Simulation summary

When orthorhombic-I HfO2 (No. 61) is calculated with PBEsol, the cell parameter a is 5.135 angstrom, the b lattice parameter is 5.249 angstrom, the length of lattice vector c is 10.07 angstrom, the density is 10.30 g/cc, the mean nearest-neighbour distance is 2.082 angstrom and the smallest first-neighbour distance of oxygen is 2.041 angstrom. In experiments on HfO2 (Pbca), a = 5.06, b = 10.017, c = 5.228 Å (diffraction, on the paper's own axes). In experiments on HfO2 (phase not stated), the density is 10.2 g/cm³.
We ran PBE on Zr2NiAs2 (P63/mmc) and found that its cell parameter a is 3.942 angstrom and its length of lattice vector c is 13.15 angstrom.
We ran PBE on t-ZrO2 (+1.5% (110) biaxial strain) and found that its cell parameter a is 3.639 angstrom, its length of lattice vector c is 5.359 angstrom, its density is 5.767 g/cc, its mean nearest-neighbour distance is 2.079 angstrom, its smallest first-neighbour distance of zirconium is 2.079 angstrom and its longest Zr bond length in the first coordination shell is 2.079 angstrom. Experiment gives unstrained ZrO2 (P42/nmc) a = 3.599, c = 5.159 Å (powder X-ray diffraction). Experiment gives unstrained ZrO2 (tetragonal, P42/nmc) a density of 6.09 g/cm³ (ceramic, Y2O3-stabilised).
We ran PBE on CuAg3Cl4 (No. 215) and found that its cell parameter a is 5.889 angstrom, its density is 4.301 g/cc and its mean nearest-neighbour distance is 2.452 angstrom.
When PbSi3C4 (Amm2) (Amm2 order) is calculated with PBEsol, the cell parameter a is 3.233 angstrom, the b lattice parameter is 6.505 angstrom, the length of lattice vector c is 9.185 angstrom, the density is 5.837 g/cc and the mean nearest-neighbour distance is 1.927 angstrom.
When TmHo2Fe3Al8 (No. 71) is calculated with PBE, the cell parameter a is 4.290 angstrom, the b lattice parameter is 9.432 angstrom and the length of lattice vector c is 12.15 angstrom.
When NaGa4 (No. 139) (-1.2% (001) biaxial strain) is calculated with PBEsol, the cell parameter a is 4.151 angstrom, the density is 5.145 g/cc, the smallest first-neighbour distance of sodium is 3.188 angstrom and the lattice strain perpendicular to the (001) planes is 0.494 %. When unstrained NaGa4 (I4/mmm) is measured, a = 4.226, c = 11.263 Å.
We ran PBEsol on Mg2CdZnTe4 (No. 6) and found that its cell parameter a is 7.791 angstrom, its b lattice parameter is 4.494 angstrom, its length of lattice vector c is 7.794 angstrom, its density is 4.753 g/cc, its mean nearest-neighbour distance is 2.712 angstrom and its conventional unit cell angle β is 109.4 °.
When SrV4Au3O12 (No. 2) is calculated with PBE+U, the cell parameter a is 6.658 angstrom, the b lattice parameter is 6.659 angstrom and the length of lattice vector c is 6.660 angstrom.
When ordered MgS0.5Te0.5 (No. 156) is calculated with PBEsol, the cell parameter a is 4.293 angstrom, the length of lattice vector c is 13.80 angstrom, the density is 3.141 g/cc, the mean nearest-neighbour distance is 2.553 angstrom, the smallest first-neighbour distance of tellurium is 2.711 angstrom and the longest Te bond length in the first coordination shell is 2.806 angstrom.
We ran PBEsol on wurtzite BeTe and found that its cell parameter a is 3.950 angstrom, its length of lattice vector c is 6.523 angstrom, its density is 5.148 g/cc, its mean nearest-neighbour distance is 2.425 angstrom and its minimum distance from Be to any other atom is 2.425 angstrom. In the lab, BeTe (zincblende, F-43m) shows a density of 5.09 g/cm³ (calculated (X-ray) density).
We ran PBE on Hf2ZrC2N (No. 156) (-1.2% (0001) biaxial strain) and found that its cell parameter a is 3.238 angstrom, its length of lattice vector c is 8.075 angstrom, its density is 11.01 g/cc, its mean nearest-neighbour distance is 2.283 angstrom, its smallest first-neighbour distance of carbon is 2.260 angstrom and its longest C bond length in the first coordination shell is 2.325 angstrom.
When NiTlOF3 (P21) is calculated with PBE+U, the cell parameter a is 5.649 angstrom, the b lattice parameter is 5.017 angstrom, the length of lattice vector c is 5.943 angstrom and the conventional unit cell angle β is 104.0 °.
When Y4AgHg2In (No. 166) is calculated with r2SCAN, the cell parameter a is 5.232 angstrom, the length of lattice vector c is 25.70 angstrom, the density is 8.008 g/cc and the mean nearest-neighbour distance is 3.148 angstrom.
We ran PBE on Hf3Zr2C2N3 (No. 8) (-3% (100) biaxial strain) and found that its cell parameter a is 10.91 angstrom, its b lattice parameter is 3.160 angstrom, its length of lattice vector c is 7.751 angstrom, its density is 11.11 g/cc, its mean nearest-neighbour distance is 2.244 angstrom and its smallest first-neighbour distance of zirconium is 2.245 angstrom.
When HfTi3N2 (Amm2) (+1% biaxial strain in the (010) plane) is calculated with PBEsol, the cell parameter a is 3.096 angstrom, the b lattice parameter is 6.913 angstrom, the length of lattice vector c is 7.282 angstrom, the density is 7.461 g/cc, the mean nearest-neighbour distance is 2.096 angstrom and the smallest first-neighbour distance of nitrogen is 2.072 angstrom.
We ran r2SCAN on Au2CuSn3 (No. 194) and found that its cell parameter a is 4.290 angstrom, its length of lattice vector c is 16.17 angstrom, its density is 10.49 g/cc and its mean nearest-neighbour distance is 2.699 angstrom.
We ran PBEsol on ordered Zr0.5Ti0.5O2 (No. 8) (uniaxial [010] strain of -0.8%) and found that its cell parameter a is 12.84 angstrom, its b lattice parameter is 3.834 angstrom, its length of lattice vector c is 6.790 angstrom, its density is 4.227 g/cc, its mean nearest-neighbour distance is 1.910 angstrom and its smallest first-neighbour distance of oxygen is 1.740 angstrom. As measured, unstrained Zr0.5Ti0.5O2 (orthorhombic, Pbcn) has a density of 5.15 g/cm³ (theoretical density from unit cell).
When WMoSe2Te2 (P3m1) is calculated with rev-vdW-DF2, the cell parameter a is 3.418 angstrom, the length of lattice vector c is 13.59 angstrom, the density is 8.369 g/cc, the mean nearest-neighbour distance is 2.613 angstrom, the smallest first-neighbour distance of selenium is 2.556 angstrom and the longest Se bond length in the first coordination shell is 2.562 angstrom.
When B2 MgAg (Pm-3m) is calculated with PBEsol, the cell parameter a is 3.283 angstrom, the density is 6.203 g/cc, the mean nearest-neighbour distance is 2.843 angstrom, the smallest first-neighbour distance of magnesium is 2.843 angstrom and the longest Mg bond length in the first coordination shell is 2.843 angstrom. As measured, MgAg (Pm-3m) has a = 3.23 Å (diffraction) and a density of 6.05 g/cm³ (beta', single crystal, 250 K).
When Pb3Se2Te (No. 71) (uniaxial [010] strain of -1.6%) is calculated with PBE, the cell parameter a is 4.479 angstrom, the b lattice parameter is 6.257 angstrom, the length of lattice vector c is 13.45 angstrom, the density is 7.990 g/cc, the mean nearest-neighbour distance is 3.112 angstrom and the smallest first-neighbour distance of lead is 3.103 angstrom.
We ran PBE+U on KNa5NiO4 (No. 9) and found that its cell parameter a is 7.819 angstrom, its b lattice parameter is 13.43 angstrom, its length of lattice vector c is 6.094 angstrom and its conventional unit cell angle β is 91.80 °.
When perovskite SrTaNO2 (-2.4% (001) biaxial strain) is calculated with PBEsol, the cell parameter a is 5.460 angstrom, the length of lattice vector c is 8.300 angstrom, the density is 8.443 g/cc, the mean nearest-neighbour distance is 2.115 angstrom, the smallest first-neighbour distance of tantalum is 1.988 angstrom and the longest Ta bond length in the first coordination shell is 2.075 angstrom. Experimentally, unstrained SrTaNO2 (tetragonal perovskite, I4/mcm) has a = 5.702, c = 8.054 Å.
When Mg3SbBi (P3m1) (-1.6% biaxial strain in the (0001) plane) is calculated with PBEsol, the cell parameter a is 4.530 angstrom, the length of lattice vector c is 7.328 angstrom, the density is 5.148 g/cc, the mean nearest-neighbour distance is 2.884 angstrom, the smallest first-neighbour distance of bismuth is 2.858 angstrom and the longest Bi bond length in the first coordination shell is 3.092 angstrom.
When delafossite PdCoO2 (No. 166) (+2% (0001) biaxial strain) is calculated with LDA, the cell parameter a is 2.843 angstrom, the length of lattice vector c is 17.30 angstrom, the density is 8.123 g/cc, the mean nearest-neighbour distance is 1.902 angstrom, the smallest first-neighbour distance of cobalt is 1.882 angstrom and the longest Co bond length in the first coordination shell is 1.882 angstrom. As measured, unstrained PdCoO2 (delafossite 3R, R-3m) has a = 2.831, c = 17.746 Å (hexagonal setting, powder X-ray diffraction).
We ran PBEsol on Ru2Pt (No. 155) and found that its cell parameter a is 4.704 angstrom, its length of lattice vector c is 13.03 angstrom, its density is 15.86 g/cc and its mean nearest-neighbour distance is 2.676 angstrom.
We ran PBEsol on IrCo2 (No. 164) (pressurized to 10 GPa) (remark: not the ground state) and found that its cell parameter a is 2.569 angstrom, its length of lattice vector c is 6.051 angstrom, its density is 14.89 g/cc, its mean nearest-neighbour distance is 2.443 angstrom, its smallest first-neighbour distance of iridium is 2.566 angstrom and its longest Ir bond length in the first coordination shell is 2.569 angstrom.
When SiC (No. 156) is calculated with rVV10, the cell parameter a is 2.818 angstrom, the length of lattice vector c is 10.18 angstrom, the density is 2.852 g/cc, the mean nearest-neighbour distance is 1.804 angstrom and the minimum distance from Si to any other atom is 1.776 angstrom. Measurements on SiC (alpha, wurtzite, P63mc) find a density of 3.21 g/cm³ (300 K).
We ran PBE on Ho3Mn4Au4 (No. 42) and found that its cell parameter a is 10.78 angstrom, its b lattice parameter is 11.14 angstrom and its length of lattice vector c is 7.711 angstrom.
We ran PBEsol on ordered Zr0.2Ti0.8N (No. 12) (uniaxial [010] strain of -2%) and found that its cell parameter a is 10.12 angstrom, its b lattice parameter is 2.965 angstrom, its length of lattice vector c is 7.472 angstrom, its density is 6.018 g/cc, its mean nearest-neighbour distance is 2.080 angstrom and its smallest first-neighbour distance of titanium is 2.062 angstrom.
We ran r2SCAN on GeSi3C3Sn (No. 6) (uniaxial [001] strain of -0.75%) and found that its cell parameter a is 5.924 angstrom, its b lattice parameter is 3.375 angstrom, its length of lattice vector c is 11.16 angstrom, its density is 4.637 g/cc, its mean nearest-neighbour distance is 1.978 angstrom and its smallest first-neighbour distance of silicon is 1.863 angstrom.
When TaNbO5 (No. 107) (pressurized to 8 GPa) is calculated with PBEsol, the cell parameter a is 5.207 angstrom, the length of lattice vector c is 9.223 angstrom, the density is 4.700 g/cc, the mean nearest-neighbour distance is 1.873 angstrom, the smallest first-neighbour distance of oxygen is 1.845 angstrom and the longest O bond length in the first coordination shell is 1.902 angstrom.